Computed values

ZrWSeTe3 (P3m1, No. 156), under uniaxial strain of -1.5% in the [1-100] direction by WC → average DOS within approximately ±0.2 eV of the Fermi level 0.358 states/eV per atom
MgAlInO4 (R3m, No. 160) by SCAN → me* 0.32 m_e
TaNbC2 (P-6m2), -1.2% biaxial strain in the (11-20) plane by DFT (PBE) → calculated energy band gap 0.0 eV
Ti2Ni2GeSi (Pmn21) by DFT (r2SCAN) → calculated energy band gap 0.0 eV
AlBN2 (P-3m1, No. 164), at 4.5 GPa by PET-OMAD-S+D3(BJ) (machine-learned potential) → V/N 11 Å3/atom
1H-AlCaSi, +1.5% (0001) biaxial strain by PW91 → average DOS within approximately ±0.2 eV of the Fermi level 0.346 states/eV per atom, average band velocity magnitude at EF 6.581 10⁵ m/s
GeSb2SeTe3 (Imm2, No. 44), at 3 GPa by DFT (r2SCAN) → a-axis lattice constant 5.852 angstrom, b-axis length 5.955 angstrom, lattice constant c 11.75 angstrom, mass per unit volume 6.310 g/cm^3, ⟨dNN⟩ 2.757 angstrom
Na3H6AsO7 (R3, No. 146) by MACE-MPA-0 (machine-learned potential) (remark: without LO-TO splitting) → highest Γ-point phonon frequency 3155 1/cm
scandium aluminate (ScAlO3) (R3c, No. 161) by DFT (PBE) (remark: doubtful) → me* 2.72 m_e
Al2RuLa3O9 (P4/mmm, No. 123) by MACE-MPA-0 (machine-learned potential) (remark: without LO-TO splitting) → highest Γ-point phonon frequency 756 1/cm
PZT 50/50 (Pb2ZrTiO6) (P4mm, No. 99), under uniaxial strain of +0.5% in the [110] direction by DFT (PBE) (remark: doubtful) → shortest Zr–neighbor distance in the first coordination shell 1.960 angstrom
hexagonal tungsten disilicide (P6_222, No. 180) by PET-OMAD-S (machine-learned potential) → V/N 13 Å3/atom [experiment: WSi2 (I4/mmm): volume = 13.48 Å³/atom (diffraction)]
InNdOS (P4/nmm, No. 129) by DFT (PBEsol) → mass per unit volume 6.513 g/cm^3, ⟨dNN⟩ 2.623 angstrom, a-axis lattice constant 3.939 angstrom, lattice constant c 10.09 angstrom, ⟨d⟩ from the In site to its 8 NNs 2.966 angstrom
gallium(II) sulfide (GaS), isolated sheet, in-plane εxx = εyy = +3% by DFT (r2SCAN) → IP 6.3 eV
Cr2Nb3N5 (C2/m, No. 12) by DFT (PBE) → V/N 10 Å3/atom
GaAuSSe (R3m, No. 160) by DFT (PBE) → calculated energy band gap 0.0 eV
PtMn (P4/mmm) by optB88-vdW (remark: not the ground state) → V/N 15 Å3/atom [experiment: volume = 14.66 Å³/atom (diffraction)]
CdI2, sheet by PBEsol+D3(BJ)+SOC → IP 5.9 eV
VTaCN (Pmm2, No. 25), under uniaxial strain of +0.75% in the [100] direction by MACE-MPA-0 (machine-learned potential) → V/N 10 Å3/atom
Pb2HfTiO6 (I4mm), +2% biaxial strain in the (100) plane by RPBE → hole effective mass mh* harmonically averaged over directions 0.554 m_e
α-lithium oxide by DFT (PBEsol) → lowest optical phonon frequency at Γ (imaginary shown as negative) 450.5 1/cm
Zn3SeTe2 (I-4m2, No. 119), under uniaxial strain of +1.2% in the [001] direction by DFT (LDA) → hole effective mass mh* harmonically averaged over directions 0.166 m_e
SnCO4 (Cc, No. 9), -2% (001) biaxial strain by HSE06@PBE → calculated minimum direct band gap 4.375 eV
Ta10Ge3Si3 (Fmm2, No. 42), uniaxial ε_[100] = +2.4%, ε⊥ = 0 by DFT (PBE) → average DOS within approximately ±0.4 eV of the Fermi level 0.386 states/eV per atom, strain energy 9.678 meV per atom, longitudinal stress in uniaxial tension (+) or compression (−) 7.926 GPa
Ge2Ga2Te5 (P-3m1) by DFT (r2SCAN) → average DOS within approximately ±0.2 eV of the Fermi level 0.370 states/eV per atom
rock-salt boron phosphide by GFN1-xTB (tight binding) → V/N 11 Å3/atom [experiment: BP (F-43m): volume = 11.77 Å³/atom (diffraction)]
Na2HCl (R-3m) by revTPSS → hole effective mass mh* harmonically averaged over directions 2.362 m_e
β-Zr2N2S by DFT (PBE) → hole effective mass mh* harmonically averaged over directions 0.461 m_e
Cu2SnTe3 (Cc) by DFT (LDA) → average DOS within approximately ±0.4 eV of the Fermi level 0.258 states/eV per atom
Mg2SrN2 (P4mm, No. 99), under uniaxial strain of -1.5% in the [100] direction by AM05 → me* 0.22 m_e
HfSi2O6 (C222), at 3 GPa by B3LYP → calculated minimum direct band gap 7.216 eV
ZrHfSr2O6 (Amm2, No. 38) by DFT (LDA) (remark: doubtful) → hole effective mass mh* harmonically averaged over directions 1.320 m_e